Calculated properties

## tetragonal Fe7Co5Ni2 (#123)
PET-OMat-S (machine-learned potential) results
elastic constant C44: 115.2 GPa
Poisson's ratio νH in the Hill approximation: 0.361

## tetragonal YPt3P (#107)
PET-OMAD-S (machine-learned potential) results
elastic constant C44: 56.32 GPa
Poisson's ratio νH in the Hill approximation: 0.353
longitudinal sound speed in the polycrystalline material: 4.316 km/s
polycrystalline transverse sound velocity: 2.056 km/s
Debye temperature (elastic): 267.5 K

## rhombohedral NiSnBi (#166)
SevenNet-l3i5 (machine-learned potential) results
elastic constant C44: 3.96 GPa
Poisson's ratio νH in the Hill approximation: 0.402
longitudinal sound speed in the polycrystalline material: 2.315 km/s
polycrystalline transverse sound velocity: 0.935 km/s
Debye temperature (elastic): 109.7 K

## MgZnAl (P-62m)
PET-OMAD-S (machine-learned potential) results
elastic constant C44: 30.58 GPa
Poisson's ratio νH in the Hill approximation: 0.311

## chalcopyrite silver indium telluride
PBEsol results
elastic constant C44: 20.20 GPa
Poisson's ratio νH in the Hill approximation: 0.353
longitudinal sound speed in the polycrystalline material: 3.258 km/s
polycrystalline transverse sound velocity: 1.552 km/s
Debye temperature (elastic): 162.0 K
measured: longitudinal speed of sound 3.159 km/s (diamond-like, ceramic, ultrasonic resonance interference), transverse speed of sound 1.516 km/s (diamond-like, ceramic, ultrasonic resonance interference), Debye temperature 156 K (calorimetric, low-temperature heat capacity)

## tetragonal Zr2Ni2Sb (#127)
MACE-MPA-0 (machine-learned potential) results
elastic constant C44: 49.80 GPa
Poisson's ratio νH in the Hill approximation: 0.354
longitudinal sound speed in the polycrystalline material: 4.640 km/s
polycrystalline transverse sound velocity: 2.206 km/s
Debye temperature (elastic): 285.9 K

## tetragonal MgScIr4Ga2 (#123)
MACE-MPA-0 (machine-learned potential) results
elastic constant C44: 106.4 GPa
Poisson's ratio νH in the Hill approximation: 0.322

## AlSCl (P3m1)
HSE06+D3 results
elastic constant C44: 2.71 GPa
Poisson's ratio νH in the Hill approximation: 0.276

## tetragonal Ti5Zn2Al (#139)
PET-MAD-S 1.6 (machine-learned potential) results
elastic constant C44: 82.51 GPa
Poisson's ratio νH in the Hill approximation: 0.282
longitudinal sound speed in the polycrystalline material: 5.886 km/s
polycrystalline transverse sound velocity: 3.242 km/s
Debye temperature (elastic): 427.4 K

## tetragonal Ni4Cu5 (#139)
MEAM (force field) results
elastic constant C44: 102.0 GPa
Poisson's ratio νH in the Hill approximation: 0.315
longitudinal sound speed in the polycrystalline material: 5.322 km/s
polycrystalline transverse sound velocity: 2.767 km/s
Debye temperature (elastic): 409.7 K

## Mg2PtAl (P63/mmc)
EAM (force field) results
elastic constant C44: 21.08 GPa
Poisson's ratio νH in the Hill approximation: 0.380
longitudinal sound speed in the polycrystalline material: 3.524 km/s
polycrystalline transverse sound velocity: 1.548 km/s
Debye temperature (elastic): 191.5 K

## tetragonal BeTl2GeTe4 (#121)
PET-OMat-S (machine-learned potential) results
elastic constant C44: 8.65 GPa
Poisson's ratio νH in the Hill approximation: 0.289
longitudinal sound speed in the polycrystalline material: 2.375 km/s
polycrystalline transverse sound velocity: 1.293 km/s
Debye temperature (elastic): 136.8 K

## rhombohedral Ca2LaZn2Ga2 (#166)
MACE-MPA-0 (machine-learned potential) results
elastic constant C44: 22.56 GPa
Poisson's ratio νH in the Hill approximation: 0.170
longitudinal sound speed in the polycrystalline material: 3.087 km/s
polycrystalline transverse sound velocity: 1.946 km/s
Debye temperature (elastic): 215.0 K

## tetragonal Sc2NiAl (#123)
SevenNet-0 (machine-learned potential) results
elastic constant C44: 32.61 GPa
Poisson's ratio νH in the Hill approximation: 0.357
longitudinal sound speed in the polycrystalline material: 4.954 km/s
polycrystalline transverse sound velocity: 2.338 km/s
Debye temperature (elastic): 300.8 K

## tetragonal Fe3CoNi (#99)
EAM (force field) results
elastic constant C44: 94.38 GPa
Poisson's ratio νH in the Hill approximation: 0.357
longitudinal sound speed in the polycrystalline material: 4.791 km/s
polycrystalline transverse sound velocity: 2.258 km/s
Debye temperature (elastic): 335.6 K

## rhombohedral PtAg2Cu4 (#160)
MACE-MPA-0 (machine-learned potential) results
elastic constant C44: 33.58 GPa
Poisson's ratio νH in the Hill approximation: 0.347
longitudinal sound speed in the polycrystalline material: 4.095 km/s
polycrystalline transverse sound velocity: 1.980 km/s
Debye temperature (elastic): 272.2 K